First-principles data

cubic SrVO3; r²SCAN; density 5.47 g/cm³; cohesive energy 6.04 eV/atom; states at Fermi level 0.273 per eV per atom
PbSiO3 (P2/c); r²SCAN+rVV10; shear modulus 34 GPa; Young's modulus 83 GPa [experiment: PbSiO3 (amorphous): Young's modulus 44.08 GPa]
Li2Ca6Mg3ZrS12 (Cm, #8); r²SCAN+rVV10; formation energy -2.1 eV/atom
Tb2ZnS4 (terbium zinc sulfide) (Pnma, #62); r²SCAN; binding energy of a hydrogen-like donor 74.74 meV; orbital radius of a hydrogen-like donor 7.1 Å; static permittivity that screens a point charge 13.8
MgTa2O6 (P42/mnm); PBE0; calculated least direct gap 5.26 eV; density 7.82 g/cm³; energy above competing phases -37 meV/atom [experiment: band gap 4.28 eV (absorption edge in optical transmission)]
(10-1) Ni4GeAs surface (P21/m, #11), spin-restricted; r²SCAN; surface energy 1.1 J/m2
Ru7RhGe12 (ruthenium rhodium germanide) (P21212, #18); r²SCAN; volume 15 Å³/atom
AuIn31P31I (R3m, #160); r²SCAN+rVV10; bulk modulus 69 GPa
LuHf24Si7O63F (Cm); a learned potential, on a structure that the potential relaxed and DFT didn't; volume by a learned potential, on a structure that it relaxed and DFT didn't 10.58 Å³ per atom; formation energy by a learned potential, on a structure that it relaxed and DFT didn't -3.710 eV per atom; energy above rivals by a learned potential, on a structure that it relaxed and DFT didn't 69 meV per atom
PbNi2O3 (P4/nmm); r²SCAN+U; density 7.90 g/cm³
SnOF2 (C2/c, #15); r²SCAN+rVV10; magnetic moment 0.0 μB/atom
double perovskite Sr2MnMoO6 (P21/c, #14); r²SCAN+U; overpotential of oxygen evolution 1.02 V; free energy of the step from OH to O 1.37 eV; free energy of adsorbed OH -0.91 eV; distance from 1.6 eV of the free energy of the step from OH to O 0.23 eV
magnesium sulphide (MgS) (P63/mmc, #194); HSE; volume 18 Å³/atom [experiment: MgS (Fm-3m): volume 17.61 Å³/atom (diffraction)]
ordered Hg0.5Zn0.5Br2 (I-4, #82), S incorporated on the Br sublattice; the study of a defect (r²SCAN+rVV10, against HSE06's band edges); defect's formation energy in mid-gap, under the growth that favours it 1.39 eV
calcium dioxide (CaO2) (I4/mcm, #140), (201) surface plane; r²SCAN+rVV10; surface energy 1.4 J/m2
V2SiO4 (Imma, #74); r²SCAN; volume 10 Å³/atom
YNi2P2 (yttrium nickel phosphide) (I4/mmm, #139), H in an interstitial position; r²SCAN; binding energy of one added H atom -1.23 eV; volume that one added H atom takes up 3.9 Å³; change of the cell's net moment with one H atom added 0.00 μB
triberyllium dinitride (Be3N2) (Ia-3, #206); HSE; volume 7 Å³/atom [experiment: volume 6.75 Å³/atom (diffraction)]
lutetium molybdate (Lu2Mo3O12) (P-421m, #113), (201) surface plane; r²SCAN; ionization potential 7.6 eV
Sc6Nb3C8 (scandium niobium carbide) (P1, #1), He in an interstitial position; r²SCAN; binding energy of one added He atom -0.86 eV; volume that one added He atom takes up 3.5 Å³; change of the cell's net moment with one He atom added -0.85 μB
NiPtAl (P-62m); r²SCAN; volume 13 Å³/atom
CsAgHfTe3 (cesium silver hafnium telluride) (Cmcm, #63), neutral Ag-site vacancy; r²SCAN+rVV10; change of the net moment by a vacancy 0.00 μB
MoO(PO4) (P4/n, #85); r²SCAN+U; volume 12 Å³/atom [experiment: MoO(PO4) (Cc): volume 12.23 Å³/atom (300 K, diffraction)]
BaPbS2 (barium lead sulfide) (I41/amd, #141), (100) surface plane; r²SCAN+rVV10; surface energy 0.4 J/m2
calcium-ferrite-type CaCr2O4; r²SCAN+U; largest atomic moment 2.42 μB; magnetisation 0.00 T; lead of parallel spins over the best other order -13 meV per magnetic atom [experiment: ordered moment 2.88 μB (for Cr, 1.5 K, neutron powder diffraction)]
aluminium monoselenide (AlSe) (P63/mmc, #194); r²SCAN+rVV10; volume 25 Å³/atom
TaVO5 (P4/n), (100) surface; PET-MAD, on structures that it relaxed and DFT didn't (remark: on (100), O next to Ta, H to O); energy of H2O's fragments side by side by a learned potential, which relaxed the structures -1.01 eV
Li2Al2TiSi3O12 (P1); r²SCAN; magnetic moment 0.0 μB/atom
CuAu2NbSe4 (copper gold niobium selenide) (P-42m, #111), (100) surface plane; r²SCAN+rVV10; surface energy 0.5 J/m2
Sr2Pb2Ti3O10 (Imm2); r²SCAN; calculated least direct gap 2.56 eV
Zr-W-Zn compound ZrW3Zn (P4/nmm, #129), (001) surface plane; r²SCAN; work function 3.9 eV
Mg2TiSnO6 (magnesium titanium tin oxide) (R3, #146); r²SCAN; density 4.80 g/cm³; energy above competing phases 32 meV/atom; cohesive energy 5.59 eV/atom